{"formula": "SiNF", "sg": "Pmn21", "xc": "DFT-HSE06", "calculated bandgap [eV]": 6.9}
{"formula": "GeIrTe", "sg": "Pbca, orthorhombic", "xc": "DFT-r2SCAN", "calculated bandgap [eV]": 0.6}
{"formula": "alpha-RuP4", "sg": "P21/c", "lab value": "band gap = 0.38 eV (r, CdP4 type, powder, 300 to 500 K, thermal gap, twice the resistivity activation energy, resistivity vs temperature)", "xc": "DFT-HSE06", "calculated bandgap [eV]": 1.5}
{"formula": "CuMg2GaS4", "sg": "I-42m", "xc": "DD-r²SCANH with spin-orbit coupling", "calculated bandgap [eV]": 3.5}
{"formula": "Ag3Au2", "sg": "C2/m, monoclinic", "xc": "r²SCAN+rVV10", "calculated bandgap [eV]": 0.0}
{"formula": "MoN2", "sg": "Fd-3m, cubic", "xc": "DFT-r2SCAN", "calculated bandgap [eV]": 0.4}
{"formula": "Sr24Nb15O60(PO4)", "sg": "R3m, rhombohedral", "xc": "DFT-HSE06", "calculated bandgap [eV]": 5.8}
{"formula": "HgBe2Se3", "sg": "Fdd2, orthorhombic", "case": "no spin", "xc": "DFT-r2SCAN", "calculated bandgap [eV]": 2.0}
{"formula": "Ca4Bi6O13", "sg": "Amm2", "lab value": "band gap = 2.82 eV (powder, diffuse reflectance)", "xc": "DFT-HSE06", "calculated bandgap [eV]": 2.9}
{"formula": "γ-Nb4N3", "sg": "I4/mmm, tetragonal", "lab value": "Nb4N3 (tetragonal, I4/mmm): band gap = 0 eV (a metal, no gap)", "xc": "DFT-PBEsol", "calculated bandgap [eV]": 0.0}
{"formula": "RbZn4(BO3)3", "sg": "P2/c", "xc": "DFT-HSE06", "calculated bandgap [eV]": 4.8}
{"formula": "LaAgCdAs2", "sg": "P3m1, trigonal", "xc": "DFT-r2SCAN", "calculated bandgap [eV]": 0.9}